compound	symmetry	case	theory	calculated Eg [eV]	expt.
Gd6As2PSb3	C2/m, monoclinic	-	HSE12	0.0	-
intermetallic Nb4RuMo3	P4/mmm, tetragonal	-	r2SCAN meta-GGA	0.0	-
intermetallic RbBaBi	P4/nmm, tetragonal	-	DD-r2SCANH	1.5	-
InSiS3	P-31m, trigonal	(0001) in-plane biaxial strain of -1%	r2SCAN+D3(BJ)	1.8	-
intermetallic Nb2Pd3	Immm, orthorhombic	[010] axis strained uniaxially by -1.5%	r2SCAN meta-GGA	0.0	-
La2CuSbS5	Ima2	-	HSE06 hybrid DFT	2.5	band gap 2.06 eV
ordered Mg0.25Cd0.25Hg0.5Se	P3m1, trigonal	-	r2SCAN-L	0.2	-
Zr3NiCu2Al3	P-62m	-	r2SCAN meta-GGA	0.0	-
PbTi2O5	Pmmn	-	TPSSh	3.3	-
Co4As3PSeS3	R3, rhombohedral	-	PBE0-1/3	3.1	-
MgAgCl3	P-31m	-1.2% biaxial strain in the (11-20) plane	HSEsol	4.5	-
ordered Sn0.375Ge0.625	I-42m, tetragonal	-	vdW-DF3-opt2	0.0	-